Computed values

- Ge₄Pb₅Si₃ (P3m1): rev-vdW-DF2 density of states within about 0.4 eV of the Fermi level 0.307 states/eV per atom
- TiNb2Mn3 (P4/mmm): PBEsol volume 13.5 Å³ per atom
- BeGeN₂ (I-42d): PET-OMAD-S (machine-learned potential) shear modulus (Hill average) 140.8 GPa, Young's modulus (Hill average) 340.7 GPa, elastic constant C11 315.1 GPa, elastic constant C12 130.5 GPa, elastic constant C13 135.1 GPa, elastic constant C33 331.8 GPa
- AsLi₂PZn₂ (Cm), -1.2% uniaxial deformation along [100]: r2SCAN energy relative to the unstrained cell 0.784 meV/atom, uniaxial stress, positive in tension -1.333 GPa
- CsK2Ac3Te6 (C2/m): PET-MAD-S 1.6 (machine-learned potential) shear modulus (Hill average) 15.68 GPa, Young's modulus (Hill average) 38.84 GPa, highest zone-centre vibration of the computed cell 116.1 cm⁻¹, energy of mixing from CsAcTe2 and KAcTe2 in the R-3m structure 10.73 meV/atom, Poisson's ratio (Hill average) 0.239, longitudinal speed of sound in a polycrystal 2.910 km/s
- Ca₅SrTe₆ (C2/m): r2SCAN lattice constant a 7.885 Å, lattice constant b 13.66 Å, lattice constant c 7.884 Å, density 4.373 g/cm³, mean distance to the nearest neighbour 3.181 Å, β of the conventional cell 109.5 °
- NbSnZr (I4/mmm), (110) biaxial strain, ε = +2%: r²SCAN+D3(BJ)-ATM density of states within about 0.2 eV of the Fermi level 0.539 states/eV per atom, energy relative to the unstrained cell 16.58 meV/atom, mean in-plane stress, positive in tension 6.044 GPa
- Hf₂N₄Nb₃ (P-3m1): r2SCAN energy of formation -1.40 eV per atom
- BrCs₂INa₂O (I4mm): PBEsol (remark: without LO-TO splitting) top optical phonon 294 cm⁻¹
- Cl₄Zr (I-42m): HSE06+D3 volume 35.0 Å³ per atom [observed: Cl4Zr (P2/c): volume = 27.82 Å³/atom (diffraction)]
- Hf₃MoN₄ (I4/mmm): PET-OMAD-S (machine-learned potential) (remark: without LO-TO splitting) top optical phonon 586 cm⁻¹
- Br₂Cs₂I₂Mg (I4/mmm): r2SCAN hole mass (harmonic mean over directions) 1.616 m_e, highest zone-centre vibration of the computed cell 193.4 cm⁻¹, energy of mixing from Cs2MgBr4 and Cs2MgI4 in the I4/mmm structure -22.04 meV/atom
- Al₄N₃Sb (Pmm2), lattice fixed to that of Al₄N₃As: PET-MAD-S 1.6 (machine-learned potential) (remark: without LO-TO splitting) top optical phonon 726 cm⁻¹
- AlBaGaPd (R3m): PBEsol (remark: without LO-TO splitting) top optical phonon 255 cm⁻¹
- Ba₅Se₄Te (Immm): PBEsol hole mass (harmonic mean over directions) 0.476 m_e, shear modulus (Hill average) 21.56 GPa, Young's modulus (Hill average) 54.41 GPa, Poisson's ratio (Hill average) 0.262, longitudinal speed of sound in a polycrystal 3.603 km/s
- GaW₃ (Pm-3n): PET-OMAD-S (machine-learned potential) volume 15.2 Å³ per atom
- W5Ti3 (P-4m2): r2SCAN density 13.66 g/cm³, mean distance to the nearest neighbour 2.595 Å, lattice constant a 5.065 Å, lattice constant c 5.035 Å, mean distance from the Ti site to its first shell of neighbours 2.868 Å
- BeCd₄S₄Se (R3m): r2SCAN (remark: without LO-TO splitting) top optical phonon 614 cm⁻¹
- AsBa₂F₂SbZn₂ (P4mm), -1% uniaxial deformation along [100]: GAM volume 24.3 Å³ per atom
- Cu3Au-type GePt₃: PBEsol lowest optical phonon at the zone centre (negative if imaginary) 58.16 cm⁻¹
- CrPt (P4/mmm): PBEsol+DMFT (remark: not the ground state) largest lasting moment of a d shell in the paramagnet 1.581 μB, largest instantaneous moment of a d shell 2.581 μB, mass enhancement of the quasiparticles 2.876
- AlAu₂InS₂Se₂ (C2): HSE06 calculated smallest direct gap 2.752 eV
- Al₂GeMgN₄ (I-42m): PET-OMat-S (machine-learned potential) volume 11.3 Å³ per atom
- Ag₂GaLaPt (I4mm): r2SCAN calculated band gap 0.00 eV
- Mg₃O₈Ta₂ (R-3m): r²SCAN+rVV10 mean electron mass 0.46 electron masses
- Hf2PdSi2 (Immm), at 1.5 GPa: LDA density of states within about 0.2 eV of the Fermi level 0.531 states/eV per atom
- Hg₂MgPbTe₄ (I-4): PBEsol volume 37.0 Å³ per atom
- Nb₁₁Os (Immm): r2SCAN (remark: without LO-TO splitting) top optical phonon 238 cm⁻¹
- α-GeTe (R3m): PET-OMAD-S (machine-learned potential) mean lattice thermal conductivity at 300 K 5.888 W/(m K), lattice thermal conductivity across the c axis at 300 K 5.977 W/(m K), lattice thermal conductivity along the c axis at 300 K 5.708 W/(m K), mean lattice thermal conductivity at 300 K with a single isotope of each element 6.038 W/(m K) [observed: thermal conductivity = 4.4 W/(m K), thermal conductivity = 7 W/(m K) (300 K), thermal conductivity = 1.75 W/(m K) (polycrystal, 295 K, less the electrons' part, laser flash)]
- SnF4 (I41md): PBEsol static permittivity 9.4
- CuPdTi₂ (P4/mmm), lattice fixed to that of Sc₂PdCu: r2SCAN lowest optical phonon at the zone centre (negative if imaginary) -36.19 cm⁻¹
- CrHf₄ (I4/m): MACE-MPA-0 (machine-learned potential) lowest optical phonon at the zone centre (negative if imaginary) 38.56 cm⁻¹